Calculated properties

DFT (r2SCAN) run on monoclinic Sr2CaSnTe4 (strontium calcium tin telluride) (#10) finished: lattice parameter a = 8.030 Å, length of lattice vector b = 4.631 Å, lattice parameter c = 8.046 Å
DFT (r2SCAN) run on La3HfBi5 (P63/mcm) (remark: doubtful: the k-mesh, or the interpolation on it, may be too coarse) finished: lattice parameter a = 9.900 Å, lattice parameter c = 6.519 Å [observed: a = 9.751, c = 6.509 Å (293 K, diffraction)]
DFT (r2SCAN) run on Cu3V2O8 (P21/c), Ga substituting for Cu (site 1 of 2), 1 in 6 (remark: not the ground state) finished: lattice parameter a = 6.367 Å, length of lattice vector b = 8.025 Å, lattice parameter c = 6.043 Å, avg. dopant–NN distance (4 neighbors) = 1.942 Å, change in cell volume per atom = -3.850 %
DFT (r2SCAN) run on monoclinic Sc3MoN4 (scandium molybdenum nitride) (#13), point defect B_N (next to 1 Mo and 5 Sc), 1 out of 16 finished: lattice parameter a = 5.484 Å, length of lattice vector b = 6.293 Å, lattice parameter c = 5.417 Å, avg. dopant–NN distance (6 neighbors) = 2.268 Å, change in cell volume per atom = 1.834 %
DFT (r2SCAN) run on trigonal Mg-Cu-In compound MgCu8In3 (#156), point defect Si_In (next to 12 Cu, 3 In and 1 Mg), 1 out of 9 finished: lattice parameter a = 5.018 Å, lattice parameter c = 7.837 Å, avg. dopant–NN distance (16 neighbors) = 2.901 Å, change in cell volume per atom = -1.104 %
DFT (PBEsol) run on rhombohedral MgCN2 (#166), point defect Er_Mg, 1 out of 16 finished: lattice parameter a = 3.286 Å, lattice parameter c = 14.20 Å, avg. dopant–NN distance (6 neighbors) = 2.369 Å, change in cell volume per atom = 1.867 %
hybrid DFT (HSE06) run on thortveitite-type In2Ge2O7, point defect C_O (site 2 of 3), 4.76% C substitution finished: lattice parameter a = 6.523 Å, length of lattice vector b = 9.067 Å, lattice parameter c = 5.055 Å, avg. dopant–NN distance = 1.432 Å, change in cell volume per atom = 1.193 %
r²SCAN+D3(BJ) run on rhombohedral Sb2Se2Te (#160), point defect I_Se (6-fold site), 1 out of 14 finished: lattice parameter a = 4.167 Å, lattice parameter c = 29.46 Å, avg. dopant–NN distance (6 neighbors) = 3.229 Å, change in cell volume per atom = 2.301 %
DFT (r2SCAN) run on tetragonal Ti-Ni-Al compound TiNi4Al5 (#123) finished: lattice parameter a = 2.847 Å, lattice parameter c = 15.53 Å
r²SCAN+rVV10 run on tetragonal CdSnS2 (cadmium tin sulfide) (#123) finished: lattice parameter a = 3.962 Å, lattice parameter c = 5.589 Å
DFT (r2SCAN) run on trigonal Nb3Si5C8 (#156), point defect N_C (site 4 of 8), 12.5% N substitution finished: lattice parameter a = 3.152 Å, lattice parameter c = 21.80 Å, avg. dopant–NN distance (4 neighbors) = 1.949 Å, change in cell volume per atom = -1.077 %
DFT (r2SCAN) run on Tl2SiSe3 (P-1), I substituting for Se (site 3 of 3), 5.56% I finished: lattice parameter a = 7.020 Å, length of lattice vector b = 7.098 Å, lattice parameter c = 8.930 Å, change in cell volume per atom = 2.983 %
DFT (r2SCAN) run on B2 CuPd (#221), point defect Mg_Pd, 12.5% Mg substitution finished: lattice parameter a = 2.987 Å, avg. dopant–NN distance (8 neighbors) = 2.615 Å, change in cell volume per atom = 0.671 %
DFT (r2SCAN) run on monoclinic GaIn5PSb5 (#8) finished: lattice parameter a = 14.93 Å, length of lattice vector b = 4.508 Å, lattice parameter c = 12.79 Å
DFT (r2SCAN) run on orthorhombic Y-Rh-Ni-Ga compound Y2RhNi3Ga4 (#21), point defect Fe_Ni (4-fold site), 1 out of 9 finished: lattice parameter a = 5.660 Å, length of lattice vector b = 5.682 Å, lattice parameter c = 10.21 Å, avg. dopant–NN distance (4 neighbors) = 2.535 Å, change in cell volume per atom = 0.454 %
r²SCAN+D3(BJ) run on orthorhombic OsOCl2 (#71), point defect F_O, 1 out of 9 finished: lattice parameter a = 3.589 Å, length of lattice vector b = 3.715 Å, lattice parameter c = 11.09 Å, avg. dopant–NN distance (2 neighbors) = 1.971 Å, change in cell volume per atom = 0.485 %